At the r²SCAN level, Pd2Cu2Sn (C2/m) (+2% biaxial strain in the (001) plane) shows a unit cell dimension a of 8.344 Å, a b lattice parameter of 4.109 Å, a lattice parameter c of 5.896 Å, a mass density of 10.22 g/cm^3, an average nearest-neighbor distance of 2.613 Å and a smallest first-neighbour distance of palladium of 2.688 Å.

At the GGA-PBEsol level, Ta4SnC2Se (P-6m2) (+3% uniaxial strain along [1-100]) shows a density of states N(E) averaged over approximately EF ± 0.2 eV of 0.392 states/eV per atom and an axial stress under uniaxial loading (tensile positive) of 5.001 GPa.

According to r²SCAN, Pb6SnO8 (Fm-3m) has a bulk elastic modulus of 96 GPa.

Experimentally, MgH2 (P42/mnm) has a volume of 10.27 Å³/atom (diffraction). At the MACE-MPA-0 (machine-learned potential) level, cotunnite-type MgH2 shows a V/N of 8.3 Å^3/atom.

At the SevenNet-l3i5 (machine-learned potential) level, MgB2O4 (I4/m) shows a heat of formation of -2.37 eV per atom.

At the GGA-PBEsol level, MnCu5As (P4/mmm) (at 10 GPa) shows a net spin moment of 0.55 μ_B/atom.

According to PET-MAD-S 1.6 (machine-learned potential), ScTiRuIn (P4mm) has a lowest zone-center optical phonon frequency (negative if imaginary) of 93.16 cm-1.

At the MS1 level, AgC4N3 (Ima2) (at 4 GPa) (remark: doubtful) shows a conduction-band effective mass of 2.35 mₑ.

According to MACE-MPA-0 (machine-learned potential), NiCu6 (Fmmm) has a V/N of 11.9 Å^3/atom.

At the GGA-PBEsol level, half-Heusler ScNiSb (F-43m) shows a VRH Poisson's ratio of 0.237, a longitudinal wave velocity of the polycrystalline aggregate of 5.599 km s⁻¹, a polycrystalline shear wave velocity of 3.286 km s⁻¹ and a θD^el of 412.0 K.

According to LDA (VWN), Pb2AlTaO6 (Fm-3m) has a theoretical E_gap of 2.63 eV.

At the SCAN level, CsKTeSe (P3m1) (uniaxial strain ∥ [11-20]: +1.2%) shows a conduction-band effective mass of 0.37 mₑ.

According to PBEsol+DMFT, LuMn2Sn2 (I4/mmm) (-3% biaxial strain in the (100) plane) (remark: not the ground state) has a largest screened d-shell local moment in the paramagnetic phase of 2.988 μ_B and a maximum instantaneous local moment of a d shell of 3.268 μ_B.

At the GGA-PBEsol level, TmCuGe (P6_3mc) (uniaxial strain ∥ [11-20]: -2.4%) shows a net spin moment of 0.52 μ_B/atom.

According to SevenNet-l3i5 (machine-learned potential), Y2NOCl (P3m1) has a stiffness matrix element C44 of 25.29 GPa, a VRH Poisson's ratio of 0.330, a longitudinal wave velocity of the polycrystalline aggregate of 5.180 km s⁻¹, a polycrystalline shear wave velocity of 2.610 km s⁻¹ and a θD^el of 331.8 K.

According to GAM, Mn4AlC2As (P-6m2) (no spin) has a V/N of 10.4 Å^3/atom.